## Pt<sub>3</sub>Pd<sub>5</sub> (R-3m)
DFT (PBEsol) results
mean atomic volume: 14.7 Å³/atom

## As<sub>3</sub>BN<sub>4</sub> (P-43m)
PBEsol+SOC results
mean atomic volume: 11.7 Å³/atom

## zinc-blende Si<sub>0.5</sub>Ge<sub>0.5</sub>, under 1.5 GPa
GFN1-xTB (tight binding) results
mean atomic volume: 22.7 Å³/atom

## LiCo2Ge (I4/mmm)
OFR2 results
mean atomic volume: 10.6 Å³/atom
experiment: LiCo2Ge (Fm-3m): volume 11.41 Å³/atom (diffraction)

## In<sub>3</sub>Al<sub>2</sub>AsSb<sub>4</sub> (R3m)
PBEsol0+SOC results
mean atomic volume: 30.4 Å³/atom

## hcp gold
DFT (PBEsol) results
mean atomic volume: 17.0 Å³/atom
experiment: volume 17.77 Å³/atom (diffraction)

## NiAl<sub>2</sub> (P-62m)
AM05 results
mean atomic volume: 13.1 Å³/atom

## CuGaSn2O6 (R3)
rVV10+U results
mean atomic volume: 11.9 Å³/atom